According to PBE0, ordered Si$_{0.5}$Sn$_{0.5}$ (No. 8) has a calculated minimum vertical band gap of 1.139 eV.
At the HSE06 hybrid DFT level, Li$_{4}$Cd$_{2}$SnGeS$_{8}$ (No. 6) (under 0.5 GPa) shows a calculated minimum vertical band gap of 3.297 eV.
Experiment gives Bi2Te3 (R-3m) a smallest direct gap of 0.18 eV. At the HSE06 hybrid DFT level, Bi$_{2}$Te$_{3}$ (No. 166) shows a calculated minimum vertical band gap of 0.567 eV.
At the HSE06@PBE level, SnGe$_{2}$SeTe$_{2}$ (No. 156) (sheared by +3.6% between the [0001] and [1-100] axes) shows a calculated minimum vertical band gap of 0.398 eV.
In experiments on unstrained Lu2Si2O7 (C2/m), the optical gap is 7.15 eV (10 K, exciton peak in synchrotron VUV luminescence excitation). According to PBE0@PBE, C-type Lu$_{2}$Si$_{2}$O$_{7}$ (-1.2% uniaxial strain parallel to [100]) has a calculated minimum vertical band gap of 7.483 eV.
At the HSE06@PBE level, SrAl$_{2}$ZrO$_{6}$ (No. 155) (under 16 GPa) shows a calculated minimum vertical band gap of 5.718 eV.
At the DFT (PBE) level, MgZnSn$_{2}$O$_{6}$ (No. 146) shows a calculated minimum vertical band gap of 1.932 eV.
When unstrained Si3N4 (P31c) is measured, the optical gap is 5.6 eV (powder, diffuse reflectance edge). According to GFN1-xTB (tight binding), alpha-Si$_{3}$N$_{4}$ ((0001)-plane biaxial strain: -0.75%) has a calculated minimum vertical band gap of 4.929 eV.
In experiments on unstrained InGaS3 (P61), the band gap is 2.73 eV (imaging spectroscopic ellipsometry). At the HSE06@PBE level, InGaS$_{3}$ (No. 161) (sheared by +3% between the [11-20] and [1-100] axes) (remark: doubtful: the step to a band edge, which was taken from another method's bands, may not hold here) shows a calculated minimum vertical band gap of 1.064 eV.
At the PBE0 level, Mn$_{2}$HfTiO$_{6}$ (No. 146) shows a calculated minimum vertical band gap of 3.513 eV and a largest local spin magnetic moment μ$_{spin}$ of 4.462 Bohr magnetons.
According to DFT (PBEsol), K$_{5}$AuO$_{2}$I$_{2}$ (No. 55) has a calculated minimum vertical band gap of 2.076 eV.
According to PBE0@PBE, Bi$_{2}$AsPO$_{8}$ (No. 5) (keeping the Au$_{2}$AsPO$_{8}$ lattice) has a calculated minimum vertical band gap of 5.884 eV.
At the GLLB-SC level, HfSnO$_{4}$ (No. 65) ([100] axis strained by +3%, remaining dimensions unchanged) shows a calculated minimum vertical band gap of 4.186 eV.
At the PBE0@PBE level, Tl$_{2}$Y$_{2}$S$_{3}$O (No. 6) shows a calculated minimum vertical band gap of 3.193 eV.
At the r2SCAN+D3(BJ) level, Au2ScGaS4 (P-3m1) shows a calculated minimum vertical band gap of 1.278 eV.
At the DFT (PBEsol) level, ordered Al$_{0.8}$Ga$_{0.2}$N (No. 160) (+1.6% equibiaxial strain in (0001), other strain components zero) shows a calculated minimum vertical band gap of 2.974 eV.
According to DFT (PBE), Cd$_{2}$ZnS$_{2}$Se (No. 156) (+2.4% uniaxial strain parallel to [11-20]) has a calculated minimum vertical band gap of 0.954 eV.
At the PBE+D3(BJ) level, K2TeBr6 (P4/mnc) shows a calculated minimum vertical band gap of 2.376 eV.
According to GFN1-xTB (tight binding), ordered MoS$_{1.75}$Se$_{0.25}$ (No. 6) ((001)-plane biaxial strain: -4.5%) (remark: doubtful: it relaxed to a cell whose proportions differ from the given one's by over 8%) has a calculated minimum vertical band gap of 1.383 eV.
At the rev-vdW-DF2 level, ScSbTe3 (Cm) (at 1 GPa) shows a calculated minimum vertical band gap of 0.446 eV.
According to DFT-LDA, pyrochlore-type La$_{2}$Zr$_{2}$O$_{7}$ ([110] axis strained by -3%, remaining dimensions unchanged) has a calculated minimum vertical band gap of 3.734 eV.
At the PBE0@PBE level, Zn8S2Se3Te3 (Pm) (-1.5% biaxial strain in the (001) plane) shows a calculated minimum vertical band gap of 1.977 eV.
At the GLLB-SC level, Ge$_{2}$Si (No. 119) ((001)-plane biaxial strain: -1%) shows a calculated minimum vertical band gap of 0.877 eV.
At the LAK level, CaTiMoO$_{6}$ (No. 149) (+2% uniaxial strain parallel to [0001]) shows a calculated minimum vertical band gap of 3.269 eV.